Simulation summary

Fe8Si (I4/mmm) by r2SCAN -> net spin moment 2.29 μB/atom
As₂HLiO₈Ti (Pc), temperature: 300 by Boltzmann equation in PET-MAD, on a structure that the potential relaxed and DFT didn't -> κC/(κP + κC) at room temperature (phonon BTE, ML potential) 37.00 %, Γ_4ph/Γ_total of heat-carrying modes (300 K, BTE, ML potential) 13.0 %, mean free path above which phonons carry half of the heat at room temperature (Boltzmann transport, machine-learned potential) 8.6 nm, MLIP lattice thermal conductivity in the a direction at room temperature from the phonon BTE 2.18 W/mK, lattice contribution to the thermal conductivity along b at room temperature (Boltzmann transport, ML interatomic potential) 1.83 W/mK, lattice contribution to the c-axis thermal conductivity at room temperature from Boltzmann transport theory with a machine learning potential (MLP) 1.88 W/mK
GeHf₂N (P6₃/mmc) by r2SCAN -> net spin moment 0.00 μB/atom
TaV2C (Cmcm) by r2SCAN -> ρ 10.39 g/cm^3, decomposition energy ΔEd (compound minus competing phases) 56 meV atom⁻¹, crystal binding energy relative to isolated atoms 6.67 eV atom⁻¹, total DOS at the Fermi energy 0.36 per eV per atom
BaCeN₂ (P6₃/mmc) by Boltzmann equation in r2SCAN -> off-diagonal fraction κOD/κL at room temperature (BTE, r2SCAN) 10.77 %, anisotropy factor κ_lat(max)/κ_lat(min) at room temperature from the BTE with the r2SCAN meta-GGA 1.08, r2SCAN BTE phonon thermal conductivity κph in the direction of poorest heat conduction at room temperature 2.91 W/mK, mean relative phonon linewidth at room temperature (BTE, r2SCAN) 5.48 %, r²SCAN-calculated mean κph at room temperature 2.98 W/mK
FeSi4P4 (P1) by r2SCAN+rVV10 -> heat of formation -0.28 eV atom⁻¹
S₄Se₂Ti₃ (P3m1) by r2SCAN+rVV10, from the Fermi surface -> direction-averaged plasma frequency 1.27 eV
AuCu3-type Sn₃Yb by r2SCAN -> ρ 8.56 g/cm^3, decomposition energy ΔEd (compound minus competing phases) -13 meV atom⁻¹, crystal binding energy relative to isolated atoms 3.37 eV atom⁻¹
(221)-oriented Ag₃CaGa₂ surface (Cmmm) by r2SCAN -> work function 3.81 eV
WC-type SeZr by r2SCAN -> B0 126 GPa
Ga₂OY₄ (Cmce) by r2SCAN -> B0 77 GPa
calcium pyroniobate (Cmcm) by r2SCANh -> heat of formation -3.17 eV atom⁻¹ [experiment: Ca2Nb2O7 (P21): formation enthalpy = -3346 kJ/mol (298.15 K)]
Cd3(AsO4)2 (P21/c) by HSE06 -> calculated smallest valence-to-conduction band separation at the same k-point 3.71 eV
Ti3NbO8 (P2/m) by r2SCAN+rVV10 -> ρ 4.72 g/cm^3, decomposition energy ΔEd (compound minus competing phases) 9 meV atom⁻¹, crystal binding energy relative to isolated atoms 6.93 eV atom⁻¹, total DOS at the Fermi energy 0.39 per eV per atom
Ba₃Cr₂Se₆ (R3̄c) by r2SCAN -> B0 49 GPa
MgCrO4 (Cmcm) by r2SCAN+rVV10 -> heat of formation -2.33 eV atom⁻¹ [experiment: MgCrO4 (phase not stated): formation enthalpy = -321.1 kcal/mol (298 K)]